Simulation summary

According to PET-OMat-S (machine-learned potential), FeCoSi4 in R-3m (remark: without LO-TO splitting) has a top optical phonon of 333 cm⁻¹.
According to modified Tersoff (force field), hexagonal diamond Si in P63/mmc (+2.4% uniaxial strain along [0001], other dimensions held) (remark: without LO-TO splitting) has a top optical phonon of 602 cm⁻¹. Experimentally, unstrained Si (4-layer polytype, P63/mmc) has a highest zone-centre phonon of 516 cm⁻¹ (powder, Raman at room temperature).
According to MACE-MPA-0 (machine-learned potential), CdZn2STe2 in Cm (remark: without LO-TO splitting) has a top optical phonon of 260 cm⁻¹.
According to PET-OMat-S (machine-learned potential), ilmenite-type ZnSnO3 in R-3 (remark: without LO-TO splitting) has a top optical phonon of 584 cm⁻¹.
At the RPBE+D4 level, cubic AlP (remark: without LO-TO splitting) shows a top optical phonon of 453 cm⁻¹. In experiments on it, the zone-centre TO phonon is 54.5 meV, or 440 cm⁻¹ (zincblende).
At the GFN1-xTB (tight binding) level, InGaAl2P4 in R3m (-3% biaxial strain in the (0001) plane, other dimensions held) (remark: without LO-TO splitting) shows a top optical phonon of 438 cm⁻¹.
At the r2SCAN meta-GGA level, Ge5Si in P-3m1 (-3% biaxial (0001) strain at constant perpendicular cell length) (remark: without LO-TO splitting) shows a top optical phonon of 427 cm⁻¹.
At the PET-OMAD-S (machine-learned potential) level, Pt3Hg in Pm-3m (+1.6% biaxial (111) strain at constant perpendicular cell length) (remark: without LO-TO splitting) shows a top optical phonon of 162 cm⁻¹.
According to PET-OMat-S (machine-learned potential), SnAl6 in C2/m (remark: without LO-TO splitting) has a top optical phonon of 324 cm⁻¹.
At the PET-OMat-S (machine-learned potential) level, Sn2Cu in Fm-3m (remark: without LO-TO splitting) shows a top optical phonon of 123 cm⁻¹.
At the PW91 level, CoPt in Pm-3m (remark: without LO-TO splitting) shows a top optical phonon of 191 cm⁻¹.
According to vdW-DF-cx, 1T-PtSe2 in P-3m1 (remark: without LO-TO splitting) has a top optical phonon of 221 cm⁻¹.
According to MACE-MPA-0 (machine-learned potential), ordered Al0.75In0.25 in Pm-3m (+1.5% equibiaxial strain in (111)) (remark: without LO-TO splitting) has a top optical phonon of 219 cm⁻¹.
At the EAM (force field) level, CoCu2 in Fm-3m (remark: without LO-TO splitting) shows a top optical phonon of 253 cm⁻¹.
At the r2SCAN meta-GGA level, InGaS2 in P4/mmm (remark: without LO-TO splitting) shows a top optical phonon of 254 cm⁻¹.
At the r2SCAN meta-GGA level, LiScS2 in R-3m (-3% biaxial (0001) strain at constant perpendicular cell length) (remark: without LO-TO splitting) shows a top optical phonon of 395 cm⁻¹.
According to DFT (PBEsol), Ba2PCl in R-3m (uniaxially strained by -1.6% along [11-20]) (remark: without LO-TO splitting) has a top optical phonon of 226 cm⁻¹.
At the MACE-MPA-0 (machine-learned potential) level, AuCrC2O6 in R-3 (remark: doubtful: it relaxed to a cell whose proportions differ from the given one's by over 8%; without LO-TO splitting) shows a top optical phonon of 1274 cm⁻¹.
According to SevenNet-0 (machine-learned potential), FeCoF4 in Cmmm (uniaxially strained by -0.8% along [010]) (remark: without LO-TO splitting) has a top optical phonon of 456 cm⁻¹.
According to PET-OMat-S (machine-learned potential), cubic WO3 (+3% biaxial (001) strain at constant perpendicular cell length) (remark: without LO-TO splitting) has a top optical phonon of 585 cm⁻¹.
At the r2SCAN meta-GGA level, hcp Zn (uniaxially strained by +2% along [0001]) (remark: without LO-TO splitting) shows a top optical phonon of 135 cm⁻¹. As measured, unstrained Zn (hcp, P63/mmc) has a highest zone-centre phonon of 4.57 THz (80 K, Γ3+ mode).
At the PET-OMat-S (machine-learned potential) level, IrPd3Si4 in Pm (remark: without LO-TO splitting) shows a top optical phonon of 393 cm⁻¹.
At the DFT (PBE) level, ordered Ge0.25Si0.75 in P3m1 (+1.2% equibiaxial strain in (0001)) (remark: without LO-TO splitting) shows a top optical phonon of 471 cm⁻¹. When Ge0.25Si0.75 (diamond-type random alloy, Fd-3m) is measured, the highest zone-centre phonon is 502 cm⁻¹ (film, 300 K, Raman scattering).
At the DFT (PBEsol) level, cubic perovskite SrTiO3 (uniaxially strained by -0.5% along [001]) (remark: without LO-TO splitting) shows a top optical phonon of 543 cm⁻¹. As measured, unstrained SrTiO3 (cubic perovskite, Pm-3m) has a highest zone-centre phonon of 546 cm⁻¹ (earlier experimental reports).